DFT results

## CaSn(CO3)2 in P21/c
r2SCAN results
calculated E_g: 4.74 eV

## BaSnRuO5 in R3m
HSE06 results
calculated E_g: 1.24 eV

## MgSc2S4 (magnesium scandium sulfide) in C2/m
r2SCAN results
calculated E_g: 1.11 eV
lab value: MgSc2S4 (Fd-3m): band gap 3.0 eV (powder, 300 K, optical)

## Ba3GaTiN4 in Cmcm
r2SCAN results
calculated E_g: 0.00 eV

## MnFeGeO4 in Pnma
r2SCAN+U+rVV10 results
calculated E_g: 1.59 eV

## Ca3CrO4 in Pmmm
HSE06 results
calculated E_g: 2.54 eV

## W2RuSi3 in Pnma
r2SCAN results
calculated E_g: 0.00 eV

## MgB2C2 in Cmce
HSE06 results
calculated E_g: 1.89 eV

## K2Ag4S3 in C2/m
HSE06 results
calculated E_g: 0.87 eV

## Bi2CrS4 in C2/m
r2SCAN+rVV10 results
calculated E_g: 0.85 eV

## La2WO5(O2) in P1
r2SCAN+rVV10 results
calculated E_g: 3.27 eV

## Na5LiB6O12 in C2
r2SCAN results
calculated E_g: 7.27 eV

## Hg5Ni3O8 in R-3m
r2SCAN results
calculated E_g: 0.45 eV

## Ag4TaSb3O12 in R3m
HSE06 results
calculated E_g: 2.26 eV

## SrCa2In2N4 in Cm
r2SCAN results
calculated E_g: 0.00 eV

## ScNi4Si3 in P4/mmm
r2SCAN results
calculated E_g: 0.00 eV